Simulation summary

Compound; Symmetry; Case; Method; Result; measured
AlKCs2P2; Ibam; -; r2SCAN+rVV10; "elastic shear modulus 12.7 GPa; Young's modulus of elasticity 31.5 GPa"; -
NbBaO2N; P4mm; -; r²SCAN; "ρ 6.26 g cm⁻³; E_compound − E_competing phases 25 meV/atom; cohesive energy 6.31 eV per atom"; -
Tl2BrF; I4/mcm; -; HSE06; calculated minimum direct band gap 2.75 eV; -
HgRbSeBr; C222_1; -; r2SCAN+rVV10; "ρ 5.84 g cm⁻³; E_compound − E_competing phases 57 meV/atom; cohesive energy 2.50 eV per atom"; -
NbCuB4; R-3m; -; r²SCAN; mean atomic volume 9.6 Å³/atom; -
L12 Pd3La; Pm-3m; -; r2SCAN+rVV10; magnetic moment 0.00 μ_B/atom; -
NaOH; Cmcm; -; r²SCAN; total (electronic + ionic) dielectric constant 8.4; -
ZnCdS2; I-42d; NM calculation; r²SCAN; "ρ 4.51 g cm⁻³; cohesive energy 3.00 eV per atom"; -
Ir2SrS4; C2/m; -; r²SCAN; mean atomic volume 20.8 Å³/atom; -
Li2BaMg2Si2; R-3m; temperature: 300; a constant relaxation time in r2SCAN with spin-orbit coupling; thermopower of the undoped material at 300 K -18 μV/K; -
vacancy-ordered double perovskite cesium hexachlorotitanate; -; -; r2SCAN+rVV10; mean atomic volume 29.0 Å³/atom; volume = 29.64 Å³/atom (diffraction)
rock-salt SrO; Fm-3m; -; r²SCAN; "electron effective mass for density of states calculations 1.206 m0; effective electron mass mn* in the direction of lowest mass 0.521 m0; electron effective mass in the heaviest direction 0.521 m0; energy separation to the next conduction band at the CBM 4.69 eV; density of states effective mass of holes mdh 4.845 m0; effective hole mass mh* along the direction of smallest mass 1.406 m0"; electron mass = 0.77 m_e (polaron, Hall mobility)
IrNaS2; P6_3/mmc; -; r²SCAN; electronic contribution to the dielectric constant 8.48; -
YCuO3; P63/mmc; -; r²SCAN; magnetic moment 0.00 μ_B/atom; -
CdBa; Pm-3m; -; r²SCAN; "ρ 5.45 g cm⁻³; E_compound − E_competing phases -27 meV/atom; cohesive energy 1.90 eV per atom; total density of states (TDOS) at EF 0.71 per eV per atom"; -
Li2NiH5; P4/mmm; -; PBEsol; calculated VBM–CBM gap 0.00 eV; -